First-principles data

Compound	experiment	Functional	Average volume per atom [Å³/atom]
fcc Pd	volume = 14.71 Å³/atom (diffraction)	GFN1-xTB (tight binding)	16